First-principles data

GGA-PBEsol predicts that Ba2IrCuIn4 in Amm2 has a theoretical E_gap of 0.00 eV.

HSE03 gives ScCuSe2 in R-3m, no. 166 a theoretical E_gap of 1.79 eV.

r2SCAN50 predicts that K2SiAsP in Ima2, no. 46 (-1.6% [001] uniaxial strain) has a theoretical E_gap of 4.04 eV.

MS1 gives lanthanum tantalate in Pbca, no. 61 ((001)-plane biaxial strain: +1.2%) a theoretical E_gap of 3.06 eV.

r²SCAN gives Co3PtCu in R3m (at 7.5 GPa) a theoretical E_gap of 0.00 eV.

r2SCAN+D3(BJ) predicts that Ba2BiSb3O8 in Cm, no. 8 has a theoretical E_gap of 3.36 eV.

HSE predicts that Ti2Pt2InSb in I-42d, no. 122 has a theoretical E_gap of 1.31 eV.

WC gives LaAgInGa2 in Imm2, no. 44 (at the lattice parameters of LaCuInGa2) a theoretical E_gap of 0.00 eV.

CAM-B3LYP predicts that Ga6Al2Se5S3 in P3m1, no. 156 (under 4 GPa) has a theoretical E_gap of 4.14 eV.

HSE predicts that MnAlSn in P4/nmm (spins parallel) has a theoretical E_gap of 0.00 eV.

HSE predicts that cubic cesium lead bromide in Pm-3m, no. 221 has a theoretical E_gap of 2.31 eV.

HISS predicts that uranium dialuminide in Fd-3m, no. 227 (+2% [001] uniaxial strain) has a theoretical E_gap of 0.00 eV. As measured, unstrained UAl2 (Fd-3m) has a band gap of 0 eV (a metal, no gap).

HSE predicts that SrSnSb2O8 in C2/m, no. 12 has a theoretical E_gap of 3.28 eV.

GGA-PBEsol predicts that magnesium orthostannate in C2/m, no. 12 has a theoretical E_gap of 2.46 eV.

OFR2 predicts that Ti3Sn in Cmcm, no. 63 has a theoretical E_gap of 0.00 eV.

HSE gives Sn3Sb2Se6 in P-31m, no. 162 a theoretical E_gap of 0.00 eV.

GW (G₀W₀@r2SCAN) predicts that CsCuC2 in P42/mmc, no. 131 has a theoretical E_gap of 2.95 eV.

LDA gives TiBr2Cl in Amm2, no. 38 ((100)-plane biaxial strain: -0.5%) a theoretical E_gap of 0.20 eV.

rev-vdW-DF2 predicts that CuClI in P-1, no. 2 (+1.5% strain along the [100] axis, no transverse cell relaxation) has a theoretical E_gap of 0.00 eV.

HSE06+D3(BJ) predicts that TaW2S2Se4 in P3m1, no. 156 (under 1 GPa) has a theoretical E_gap of 0.00 eV.

r2SCAN+D3(BJ) predicts that Ca2CoO3Br in P4/nmm has a theoretical E_gap of 0.78 eV.

GGA-PBEsol predicts that Ba2SrRuSe6 in I4/m, no. 87 has a theoretical E_gap of 0.00 eV.

HISS predicts that La4Bi3Te in P2/c, no. 13 has a theoretical E_gap of 0.00 eV.

TPSSh gives BaZn2As2 in P-3m1 (-1% biaxial strain in the (0001) plane) a theoretical E_gap of 0.93 eV. As measured, unstrained BaZn2As2 (tetragonal ThCr2Si2-type (beta), I4/mmm) has a band gap of 0.23 eV (ceramic, four-probe dc conductivity).

HSE06+D3 gives C5H13Cl3N2Zn in P21 (at 8 GPa) a theoretical E_gap of 7.11 eV.

GGA-PBEsol predicts that Cu2ZnGeTe4 in Ama2, no. 40 (-0.75% [010] uniaxial strain) has a theoretical E_gap of 0.00 eV.

HSE06+D3(BJ) predicts that C6H10S6 in C2 (at 6 GPa) has a theoretical E_gap of 2.42 eV.

WC gives NiPt3Si8 in Pm-3m, no. 221 ((110)-plane biaxial strain: +2.4%) a theoretical E_gap of 0.00 eV.

r²SCAN predicts that Zn6SSe2Te3 in Pmm2 has a theoretical E_gap of 1.43 eV.

GGA-PBEsol gives zinc-blende GaN in F-43m a theoretical E_gap of 1.74 eV. Experiment gives GaN (F-43m) a band gap of 3.3 eV (zincblende, 0 K, direct).

evGW0@r2SCAN predicts that Y2InGaAl3As7 in Cm, no. 8 has a theoretical E_gap of 1.81 eV.

r²SCAN predicts that YNi4B in P6/mmm, no. 191 has a theoretical E_gap of 0.00 eV. In experiments on it, the band gap is 0 eV (a metal, no gap).